| compound | symmetry | system | theory | remark | result | expt. |
|---|---|---|---|---|---|---|
| TaWMo | P3m1 | - | PBE | - | volume 16.6 Å3/atom | - |
| B1 BaO(110) | - | 5.9 Å thin film | PBEsol | doubtful | theoretical Eg 0.94 eV | bulk BaO (Fm-3m): band gap 4.2 eV (single crystal) |
| AuCd | - | (11-20) surface slab, ca. 8 Å thick, outermost cadmium exchanged for thallium | PBEsol | doubtful | electronic density of states near the Fermi level (within about 0.2 eV) 0.447 states/eV per atom | - |
| TaW3 | Fm-3m | (110) surface, 4.5 Å film | LDA | - | E_surf 3.43 J m-2 | - |
| InGaSe2 | Cm | 2D sheet, thickness of 3 layers | GLLB-SC | - | electron band mass 0.16 m₀ | - |
| AgCuIn4 | I422 | - | r2SCAN | - | ΔEf -0.01 eV/atom | - |
| Si4C3Ge | P-4m2 | - | r²SCAN+SOC | - | electronic density of states near the Fermi level (within about 0.4 eV) 0.138 states/eV per atom | - |
| Ru2GeSi | P21 | - | PBE | doubtful: the gap is so narrow that the bands may be crossed or inverted | theoretical minimum vertical band gap 0.281 eV | RuSi0.5Ge0.5 (alloy, P213): band gap 0.2 eV (electrical transport) |
| TeSe2 | P43212 | Se_Te[0], Se-rich environment, 24 atoms per supercell | r2SCAN | doubtful: it includes the strain energy of another functional's geometry | E_form 0.89 eV | - |
| orthorhombic perovskite NaMgF3 | - | - | PBE0 | - | theoretical largest gap near EF 10.13 eV; theoretical E_LUMO − E_HOMO 10.13 eV | - |
| TaNbC | - | (11-20) film, about 9 Å thick, with W for the outermost Ta | PBE | - | electronic density of states near the Fermi level (within about 0.2 eV) 0.735 states/eV per atom | - |
| MnFe2Al | Immm | Pt_Fe, +0.75% biaxial strain in the (100) plane (cubic {110}), 1 in 16 substituted | PBEsol | - | theoretical E_LUMO − E_HOMO 0.000 eV | - |
| HfGeZrTiO8 | Pm | N substituting for O (next to 1 Hf and 2 Ti), 6.25% N | LAK | - | total spin magnetic moment of the cell 1 Bohr magnetons; largest on-site spin moment 0.586 Bohr magnetons | - |
| Li3AuS2(010) | Ibam | 16.9 Å thin film | PBEsol | - | IP 4.08 eV | - |
| Al2PAs | R3m | S_P, 1 in every 7 substituted | PBE+D3(BJ) | doubtful: it includes the strain energy of another functional's geometry | substitutional energy 0.26 eV | - |
| Ba2CaF6(11-20) | P-3m1 | 4.2 Å thin film | WC | doubtful | theoretical Eg 6.81 eV | - |
| Pb3C2Sn | C2221 | - | PBE | - | volume 25.0 Å3/atom | - |
| 1T-TaS2 | - | 2D sheet, thickness of 2 layers | optB88-vdW | - | electronic density of states near the Fermi level (within about 0.2 eV) 0.518 states/eV per atom | - |
| Ga2NP | P3m1 | - | PBEsol | - | bulk modulus B0 112 GPa | - |
| In5P4As(100) | I-4m2 | 6.4 Å thin film | r2SCAN | - | conduction band minimum below the vacuum level 4.47 eV | - |
| CoAl2 | P-3m1 | - | r2SCAN | - | total magnetic moment per atom 0.27 μ_B/atom | - |
| B3SbAs2(010) | Imm2 | 20.9 Å thin film | SCAN | - | theoretical minimum vertical band gap 1.313 eV | - |
| AlPb3 | Pm-3m | - | LAK | - | volume 31.1 Å3/atom | - |
| ZnGeO3 ilmenite | - | - | LDA | doubtful: it includes the strain energy of another functional's geometry | ΔEf -1.86 eV/atom | - |